Calculated properties

Zn₂Ni₉Fe (space group P4/mmm) / PBEsol+DMFT / maximum dynamically screened moment of a d shell in the paramagnetic state: 2.311 μ_B / largest instantaneous d-shell moment m_inst: 2.615 μ_B
Na2TaVS4 (space group P-6) / SCAN (remark: doubtful: it includes the strain energy of another functional's geometry) / formation energy: -1.30 eV atom⁻¹
Cr₂Cu₂O₇ (space group C2/m) / HSE06 / computed minimum direct energy gap: 0.611 eV
CuLiRbAs (space group P2₁/m), +2% biaxial strain in the (001) plane / HSE06 / cell volume per atom: 26.6 Å³/atom
ordered Hf₀.₅Zr₀.₅N (space group P6̄m2) / GW (G₀W₀@PBE) (remark: doubtful) / mean Fermi speed: 6.287 10⁵ m/s
ScLaSrO₄ (space group I4mm) / WC / average electron effective mass: 0.71 m_e
Ge2H4O2SSe (space group Pc) / r²SCAN+D3(BJ) / cell volume per atom: 14.3 Å³/atom
SnHf₂O (space group Cc) / MACE-MPA-0 (machine-learned potential) (remark: without LO-TO splitting) / highest optical phonon frequency at Γ: 467 cm⁻¹
CaSbS₂F (space group P4/nmm) / SCAN+rVV10 (remark: doubtful: the cell isn't fully relaxed) / cell volume per atom: 20.1 Å³/atom
HfAg₂TeO₆ (space group R3) / r²SCANh / computed minimum direct energy gap: 2.207 eV / 50th-percentile optical transition energy: 9.707 eV
cubic perovskite NbCaO₃ / PBEsol / K_0: 192 GPa
SnSO₃ (space group P2₁/m), on the lattice of PbSO3 / LDA / hole effective mass (harmonic mean over directions): 2.151 m_e
Y₂SrS₄ (space group P2/m) / HSE06 / K_0: 50 GPa
PdScLiGe (space group P4̄3m) / SCAN / computed energy gap: 0.00 eV
CsClF2 (space group R-3m) / PET-MAD-S 1.6 (machine-learned potential) / c11: 23.99 GPa / c12: 14.81 GPa / c13: 10.86 GPa / c33: 9.00 GPa / c44: -2.87 GPa
TlC₄O₂F₂ (space group P1̄), +0.75% uniaxial strain along [010] / r2SCAN / cell volume per atom: 13.4 Å³/atom; vs observed: unstrained TlC4O2F2 (P-1): volume = 13.59 Å³/atom (293 K, diffraction)
CrVTi₃N₅ (space group R3m), +1% biaxial strain in the (0001) plane / PBEsol / ε_⊥ (normal to the (0001) plane): -0.812 %
CeCoSi (space group P4/nmm), -0.75% uniaxial strain along [001] / CHGNet 0.3.0 (machine-learned potential) / energy relative to the unstrained structure: 0.185 meV/atom / longitudinal stress in uniaxial tension (+) or compression (−): -0.441 GPa
V4O9 (space group Pnma), +1% uniaxial strain along [010] / MACE-MPA-0 (machine-learned potential) / cell volume per atom: 12.2 Å³/atom; vs observed: unstrained V4O9 (Pnma): volume = 11.76 Å³/atom (diffraction)
NiGaInScO₆ (space group R3) / PBEsol / formation energy: -1.90 eV atom⁻¹
InBi₃S₂Te₄ (space group R3m) / PET-OMat-S+D3(BJ) (machine-learned potential) / lowest zone-centre optic mode frequency (negative when imaginary): 20.67 cm⁻¹
FeMoV₂ (space group Fm3̄m) / MACE-MPA-0 (machine-learned potential) / formation energy: -0.12 eV atom⁻¹
SnMnTl₄F₁₂ (space group R3̄m), -0.5% biaxial strain in the (0001) plane / r2SCAN / cell volume per atom: 17.3 Å³/atom
Sn₄MgSr₃Ba₄ (space group Pm) / PBEsol / formation energy: -0.65 eV atom⁻¹